DFT results

[MS2] rutile HfO2 in P42/mnm: calculated Eg (direct) = 4.165 eV; vs lab value: HfO2 (monoclinic, P21/c): smallest direct gap = 5.61 eV (powder, 300 K, diffuse reflectance)
[rev-vdW-DF2] CdSe2Sn in P3m1: V/N = 31.2 Å3/atom